1. Li2In2GeSe6 (Cc, no. 9), on the r2SCAN+rVV10 structure: G0W0@r2SCAN, plus r2SCAN's shift by spin-orbit coupling calculated direct gap Eg^dir 2.66 eV; vs expt.: band gap 2.3 eV
2. alpha-trilithium nitride, on the r2SCAN structure: G0W0@PBE calculated direct gap Eg^dir 2.27 eV
3. chromium(III) oxide chloride (CrOCl) (Pmmn, no. 59): r2SCAN+D3 calculated direct gap Eg^dir 1.72 eV; vs expt.: band gap 3.2 eV
4. Ca5(BO3)3F (Cm, no. 8), on the r2SCAN structure: QSGW calculated direct gap Eg^dir 9.04 eV
5. RbSn2Br5 (I4/mcm, no. 140), on the r2SCAN+rVV10 structure: evGW0 calculated direct gap Eg^dir 4.35 eV; vs expt.: optical gap 3.2 eV (powder, optical spectroscopy)
6. CeWO4Cl (Pc, no. 7): hybrid DFT (HSE06) calculated direct gap Eg^dir 3.07 eV
7. RTP (RbTiO(PO4)) (Pna21, no. 33): r2SCANh calculated direct gap Eg^dir 4.51 eV; vs expt.: optical gap 3.44 eV (along a, polarized transmission)
8. Mg7Si4O14(OH)2 (C2, no. 5): r2SCAN+rVV10 calculated direct gap Eg^dir 5.36 eV
9. titanite-type CaSi2O5: B3LYP calculated direct gap Eg^dir 7.37 eV
10. InPS4 (I-4, no. 82), on the r2SCAN structure: r2SCANh calculated direct gap Eg^dir 3.58 eV; vs expt.: band gap 3.44 eV
11. Cd2SnO4 (Pbam), on the r2SCAN structure: G0W0@PBE calculated direct gap Eg^dir 1.88 eV
12. tin tetrafluoride (SnF4) (I4/mmm, no. 139): RPBE (remark: it relaxed far from the starting structure) calculated direct gap Eg^dir 3.80 eV
13. GdVO4 (I41/amd): r2SCANh calculated direct gap Eg^dir 4.29 eV
14. Bi2I4O13 (P212121), on the r2SCAN structure: GLLB-SC calculated direct gap Eg^dir 5.10 eV
15. diantimony trioxide (Sb2O3) (Fd-3m, no. 227): HSEsol calculated direct gap Eg^dir 4.34 eV; vs expt.: Sb2O3 (Pccn): band gap 3.32 eV (powder, UV-Vis diffuse reflectance)
16. caesium antimony iodide (Cs3Sb2I9) (P-3m1, no. 164): hybrid DFT (HSE06) calculated direct gap Eg^dir 2.04 eV
17. α-trilithium borate: DFT-PBEsol calculated direct gap Eg^dir 5.32 eV
18. chalcopyrite ZnGeAs2 (I-42d), on the r2SCAN structure: HISS calculated direct gap Eg^dir 1.39 eV; vs expt.: band gap 1.15 eV
19. delafossite copper(I) aluminate (R-3m, no. 166): r2SCAN+D4 calculated direct gap Eg^dir 2.84 eV
20. aluminium nitride (AlN): AM05 calculated direct gap Eg^dir 4.17 eV; vs expt.: band gap 6.2 eV (2H, direct)
21. rock-salt potassium bromide, on the r2SCAN+rVV10 structure: CAM-B3LYP calculated direct gap Eg^dir 8.47 eV; vs expt.: band gap 7.5 eV (NaCl structure, approximate value)
22. Ba2SmInTe5 (Cmc21, no. 36), on the r2SCAN+rVV10 structure: LC-ωPBE (remark: 4f levels left out) calculated direct gap Eg^dir 5.59 eV
23. triclinic disilver dimolybdate: PBE0 (remark: it relaxed far from the starting structure) calculated direct gap Eg^dir 4.21 eV; vs expt.: smallest direct gap 2.71 eV (diffuse reflectance)
24. c-trizirconium tetranitride (I-43d, no. 220), on the r2SCAN structure: QSGW calculated direct gap Eg^dir 1.96 eV; vs expt.: band gap 1.6 eV (cubic Th3P4 type, direct; spectroscopy combined with theory, soft X-ray spectroscopy)